{"compound": "TaCa3O4", "space_group": "Pm-3m, #221", "method": "r2SCAN meta-GGA", "remark": "doubtful", "near-Fermi-level density of states (DOS, window half-width ≈ 0.4 eV) [states/eV per atom]": 0.355}
{"compound": "MgZn2O3", "space_group": "Cmc21", "system": "+2% biaxial strain in the (010) plane", "method": "DFT (PBE)", "strain energy per atom [meV/atom]": 5.354, "average in-plane normal stress (+ tensile, − compressive) [GPa]": 3.578}
{"compound": "Ga4TeSe2S", "space_group": "P3m1, #156", "method": "PET-MAD-S 1.6+D3(BJ) (machine-learned potential)", "E_form [eV per atom]": -0.6}
{"compound": "NbTi2N3", "space_group": "Pmmm, #47", "method": "rev-vdW-DF2", "near-Fermi-level density of states (DOS, window half-width ≈ 0.4 eV) [states/eV per atom]": 0.440}
{"compound": "Ru2SbS", "space_group": "Pmm2, #25", "method": "DFT (PBEsol)", "near-Fermi-level density of states (DOS, window half-width ≈ 0.2 eV) [states/eV per atom]": 0.537, "average Fermi velocity [10⁵ m/s]": 3.609}
{"compound": "WNbGeSi3", "space_group": "Amm2, #38", "method": "DFT (PBE)", "average volume per atom [Å³/atom]": 15}
{"compound": "PtCu", "space_group": "Pmmn", "method": "PET-OMat-S (machine-learned potential)", "E_form [eV per atom]": -0.1}
{"compound": "SiO2", "space_group": "Fd-3m", "system": "+2.4% uniaxial strain along [001]", "method": "B3LYP", "calculated electronic band gap [eV]": 7.3, "expt.": "unstrained SiO2 (phase not stated): band gap 8.8 eV (approximate value)"}
{"compound": "h-boron nitride", "space_group": "P6_3/mmc, #194", "system": "initial symmetry P63/mmc", "method": "r2SCAN meta-GGA", "remark": "doubtful: it includes the strain energy of another functional's geometry", "total-energy difference E − E_P-6m2 [meV/atom]": 1.75}
{"compound": "cadmium antimonide (CdSb)", "space_group": "F-43m, #216", "method": "r2SCAN meta-GGA", "remark": "doubtful: it includes the strain energy of another functional's geometry", "E_form [eV per atom]": 0.2, "expt.": "CdSb (Pbca): formation enthalpy -14 kJ/mol (298 K, thermochemical tables)"}
{"compound": "MoSn3S8", "space_group": "R-3m", "system": "-3.6% biaxial strain in the (11-20) plane, other dimensions held", "method": "rev-vdW-DF2", "calculated electronic band gap [eV]": 0.0}
{"compound": "CsAu3Se2", "space_group": "P-3m1", "system": "-2.25% biaxial strain in the (10-10) plane, other dimensions held", "method": "GW (G0W0 from PBE)", "calculated electronic band gap [eV]": 1.7}
{"compound": "SiSe2", "space_group": "Ibam", "method": "HSE06@PBE", "calculated direct band gap [eV]": 2.705}
{"compound": "In4Ga3AlN8", "space_group": "Pm", "method": "PBE0@PBE", "calculated direct band gap [eV]": 2.040}
{"compound": "In3NP2", "space_group": "Pm, #6", "system": "(001) in-plane biaxial strain of -2.4%, no out-of-plane cell relaxation", "method": "DFT (PBEsol)", "strain energy per atom [meV/atom]": 15.84, "average in-plane normal stress (+ tensile, − compressive) [GPa]": -5.004}
{"compound": "tetragonal zirconia", "system": "sheared by +2.25% between the [110] and [001] axes", "method": "DFT (PBEsol)", "remark": "doubtful", "directional harmonic mean hole mass ⟨1/mh*⟩⁻¹ [m₀]": 1.553}